- tetragonal Ba2YO3F (space group P4/nmm, #129), (100) surface plane, 6.5 Å thick: TM electron affinity χ 1.36 eV
- Cs4KLiFe2F12 (space group R-3m), Mn substituting for Fe, 1 in 4: r²SCAN total spin moment ms of the cell 19 μ_B, maximum site-projected spin moment 4.142 μ_B
- tetragonal Ba2Nb5O9 (space group P4/mmm, #123), tantalum dopant on a niobium site (5-fold site), 1 of 10 replaced: HISS N(E) within ~0.4 eV of EF 0.108 states/eV per atom
- monoclinic ThTl2Au2Te4 (space group C2/m, #12), lead dopant on a thallium site, 1 of 8 replaced: PBEsol substitutional energy 0.61 eV
- orthorhombic ordered TiTa0.5Nb0.5C2 (space group Pmmm, #47), neutral vacancy on the carbon sublattice (next to 2 Ta and 4 Ti), calculated in a cell of 32 atoms: r2SCAN+SOC N(E) within ~0.4 eV of EF 0.293 states/eV per atom
- orthorhombic Y2Pd5Cu5 (space group Pmmm, #47), platinum dopant on a palladium site (next to 4 Cu, 5 Pd and 3 Y), 1 of 10 replaced: r2SCAN+rVV10 substitutional energy -0.36 eV
- hexagonal Mg14GaSn (space group P-6m2, #187), neutral tin antisite on the magnesium site (next to 1 Ga, 10 Mg and 1 Sn), calculated in a cell of 32 atoms: HSE06 N(E) within ~0.4 eV of EF 0.359 states/eV per atom
- trigonal Hg2NbF6 (space group P-31m, #162), neutral niobium antisite on the mercury site, calculated in a cell of 27 atoms: PBEsol (remark: doubtful: the cell isn't fully relaxed) N(E) within ~0.4 eV of EF 0.290 states/eV per atom
- Sr2Rh3CuGa4 (space group P-4m2), neutral Rh-on-Ga antisite (site 3 of 3), 30-atom cell, from the pure elements: SevenNet-0 (machine-learned potential) energy of formation 1.50 eV
- ordered Sn0.75Ge0.25SSe, nitrogen dopant on a sulfur site (site 3 of 4) in a sheet, 1 of 12 replaced: HSE06 theoretical largest energy gap near the Fermi level 1.102 eV, theoretical electronic gap between occupied and empty levels 0.000 eV
- monoclinic HfSnPt2Se8 (space group C2/m, #12): r²SCAN N(E) within ~0.4 eV of EF 0.184 states/eV per atom
- tetragonal Sr2Pt4Ga3Sb (space group P-4m2, #115), neutral antimony antisite on the gallium site (4-fold site), 30-atom cell, chemical potentials of the pure elements: MACE-MPA-0 (machine-learned potential) energy of formation 0.43 eV
- orthorhombic Nb6Mo2CoNi3Cu4 (space group Fmm2, #42): PBEsol N(E) within ~0.4 eV of EF 0.977 states/eV per atom, spin polarization near the Fermi level -0.56 %, maximum site-projected spin moment 0.342 μ_B
- hexagonal ordered V2In0.5Al0.5C (space group P-6m2, #187): r²SCAN N(E) within ~0.4 eV of EF 0.602 states/eV per atom
- orthorhombic Y2ScTi3Pt3 (space group Amm2, #38): rVV10+SOC mean atomic volume 20.3 Å^3/atom
- trigonal Nb3V8Al (space group P3m1, #156), tungsten dopant on a vanadium site (site 2 of 4), 1 of 24 replaced: HSE06 N(E) within ~0.4 eV of EF 0.787 states/eV per atom
- PtNi2Cu3 (space group P-6m2): PBEsol lowest q = 0 optical phonon frequency ν_opt (minus sign if imaginary) 46.57 1/cm
- tetragonal Ru2IrSi3 (space group P4/mmm, #123): PBEsol N(E) within ~0.4 eV of EF 0.568 states/eV per atom
- Hf2Zr10AlGaSb4 (space group Imm2): HSE12 N(E) within ~0.4 eV of EF 0.273 states/eV per atom
- tetragonal CaHfIr (space group P4/nmm, #129), (100) surface plane, 11.2 Å thick: PBEsol vacuum work function 3.35 eV
- Pt2Ni8Ga (space group C2/m), (110) surface, 3.5 Å film: r²SCAN average distance from each atom to its closest neighbor 2.370 Å, slab thickness between the outermost nuclei 2.539 Å, shortest nearest-neighbor distance 2.319 Å
- trigonal ordered SrNi2Ge0.5Si0.5 (space group P-3m1, #164), (10-10) surface plane, 10.5 Å thick: r²SCAN specific surface energy 1.54 J/m^2
- orthorhombic Ta5WMo6 (space group Immm, #71): HSE06 (remark: doubtful: it includes the strain energy of another functional's geometry) E_form -0.20 eV/atom
- trigonal Au7In6Sb2 (space group P-3m1, #164), (10-10) surface plane, 7.9 Å thick: SOGGA N(E) within ~0.2 eV of EF 0.317 states/eV per atom
- tetragonal MnPdP (space group P4/nmm, #129), (100) surface plane, 3.6 Å thick: PBEsol+SOC (remark: doubtful: it includes the strain energy of another functional's geometry) specific surface energy 1.73 J/m^2
- Nb2WAlC2 (space group P63mc): r²SCAN unit cell dimension a 3.080 Å, lattice parameter c 19.02 Å
- orthorhombic Ga4Al3P4As3 (space group Imm2, #44), neutral vacancy on the phosphorus sublattice (site 1 of 4), calculated in a cell of 28 atoms: r2SCAN+rVV10 theoretical largest energy gap near the Fermi level 0.638 eV, theoretical electronic gap between occupied and empty levels 0.000 eV
- monoclinic Li2In2SiS6 (space group Cc, #9), neutral vacancy on the sulfur sublattice (site 6 of 6), 44-atom cell, chemical potentials of the pure elements: r²SCAN energy of formation 2.47 eV
- rhombohedral ordered YGa1.5Al1.5 (space group R-3m, #166), (10-11) surface plane, 10.4 Å thick: optB86b-vdW N(E) within ~0.2 eV of EF 0.447 states/eV per atom
- monoclinic La6CO5 (space group C2/m, #12): r²SCAN N(E) within ~0.4 eV of EF 0.364 states/eV per atom
- orthorhombic ordered GeS0.5Se0.5 (space group Pmc21, #26), isolated sheet, number of layers: 3: HSE06@PBE theoretical minimum direct energy gap 1.618 eV [observed: bulk GeS0.5Se0.5 (alloy, Pnma): smallest direct gap 1.38 eV (polarised absorption and photoreflectance)]
- Ni5GeS2 (space group I4/mmm), sheet, 2 layers: LDA cleavage energy 0.47 J/m^2